Formula; Symmetry; System; experiment; Method; Remark; Result
In3Al2P5; Cm; -; -; PBEsol; -; incompressibility 74 GPa
HfSn₂Pt₂S₁₀; No. 156; neutral Cu interstitial, supercell size: 45 atoms; -; HSE06; doubtful; "total spin moment m_s of the cell 0.500 μB; maximum spin magnetic moment on a single atom 0.078 μB"
LaZr₂Ga₂ (1 0 0) surface; No. 139; slab thickness = 4.3 Å; -; r2SCAN+SOC; doubtful: it includes the strain energy of another functional's geometry; specific surface energy 1.5 J m-2
LiZrRhSn; No. 216; Ni atom occupying a Rh lattice site, 1 out of 8; -; SevenNet-0 (machine-learned potential); -; ΔE_sub 0.5 eV
MgLaSc₂Pd₄; No. 166; Ti atom occupying a Sc lattice site, 1 out of 8; -; PBEsol; -; density of states N(E) averaged over approximately E_F ± 0.4 eV 0.673 states/eV per atom
La₂PdO₂ (1 0 0) surface; No. 139; slab thickness = 7.9 Å; -; LDA; -; electron affinity 2.6 eV
MgScZrIr (1 1 0) surface; No. 216; slab thickness = 14.1 Å; -; SCAN+rVV10; doubtful: it includes the strain energy of another functional's geometry; specific surface energy 1.1 J m-2
distrontium stannate; No. 138; Si atom occupying an O lattice site (site 1 of 3), 1 out of 16; undoped Sr2SnO4 (Cmce): optical gap 4.6 eV (roughly, at an unstated temperature, by optical absorption); r2SCANh; doubtful: the moment doesn't fit the electron count, so bands are partly filled on this k-mesh; "theoretical largest eigenvalue gap in the neighborhood of the Fermi level 0.364 eV; theoretical HOMO-LUMO gap 0.000 eV; total spin moment m_s of the cell 1.5 μB; maximum spin magnetic moment on a single atom 0.119 μB"
palladium diselenide; No. 205; Bi atom occupying a Pd lattice site, 1 out of 8; -; HSE06; -; density of states N(E) averaged over approximately E_F ± 0.4 eV 0.415 states/eV per atom
In₃Ga₂P₅ (1 0 0) surface; No. 119; slab thickness = 8.0 Å; -; PBEsol; -; electron affinity 4.1 eV
Sc₄Al₃N₇; No. 12; neutral Al vacancy (site 2 of 2), supercell size: 42 atoms; -; HSE06; doubtful: the moment doesn't fit the electron count, so bands are partly filled on this k-mesh; "theoretical largest eigenvalue gap in the neighborhood of the Fermi level 1.475 eV; theoretical HOMO-LUMO gap 0.000 eV; total spin moment m_s of the cell 2 μB; maximum spin magnetic moment on a single atom 0.376 μB"
Cs₂CaI₄ (1 0 0) surface; No. 139; slab thickness = 15.1 Å; -; rev-vdW-DF2; doubtful: it includes the strain energy of another functional's geometry; specific surface energy 0.2 J m-2
BeSnPAs; No. 9; Al atom occupying a Be lattice site, 1 out of 8; -; r2SCAN+D3(BJ)-ATM; -; ΔE_sub 0.5 eV
WRu₂Zn; No. 225; neutral W vacancy, relative to the pure elements, supercell of 32 atoms; -; vdW-DF3-opt1; doubtful: it includes the strain energy of another functional's geometry; E_f 3.7 eV
Ag2InGaO4; P-3m1; Se substituting for O (next to 1 Ag and 3 Ga), 1 in 16; -; Hartree-Fock; -; "theoretical largest eigenvalue gap in the neighborhood of the Fermi level 9.067 eV; theoretical HOMO-LUMO gap 9.067 eV"
BaCu₄As₂; No. 166; S atom occupying an As lattice site, 1 out of 8; -; rev-vdW-DF2; doubtful: it includes the strain energy of another functional's geometry; ΔE_sub -0.6 eV
In₃AlAs₄; No. 38; neutral As vacancy (next to 2 Al and 2 In), relative to the pure elements, supercell of 32 atoms; -; r2SCAN; -; E_f 3.5 eV
epsilon-dititanium nitride; No. 136; neutral Ti vacancy, supercell of 24 atoms, under titanium-rich conditions; -; revTPSS; doubtful: it includes the strain energy of another functional's geometry; E_f 4.2 eV
TaRu₂In (1 1 0) surface; No. 123; slab thickness = 6.7 Å; -; r2SCAN+rVV10; -; E_vac − E_F 4.7 eV
Ti₂VSi₂Ge; No. 65; neutral Si vacancy, relative to the pure elements, supercell of 36 atoms; -; r2SCAN; -; E_f 1.9 eV
Sc5AsSe5; C2/m; (100) surface, 5.7 Å film; -; PBEsol; -; density of states N(E) averaged over approximately E_F ± 0.2 eV 0.489 states/eV per atom
RbAgHgTe₂; No. 12; -; -; HSE06; doubtful: it includes the strain energy of another functional's geometry; ΔH_f -0.6 eV atom⁻¹
Ga₃Al₂P₂Sb₃; No. 8; -; -; r2SCAN; -; average volume per atom 25 Å³/atom
Sr₂As (1 0 0) surface; No. 139; slab thickness = 4.8 Å; -; PET-OMat-S (machine-learned potential); -; specific surface energy 0.2 J m-2